Measurements on unstrained Pt3Sn (Pm-3m) find a volume of 16.00 Å³/atom (diffraction).
Task: estimate the r2SCAN result for Cu3Au-type Pt$_{3}$Sn (+2% uniaxial strain along [111]).
Answer: volume 16.4 Å³ per atom

Task: estimate the PBEsol result for KNiO$_{6}$I [P312, no. 149].
Answer: lattice constant a 4.972 Å, lattice constant c 6.042 Å, density 4.116 g/cm³ and mean distance to the nearest neighbour 1.969 Å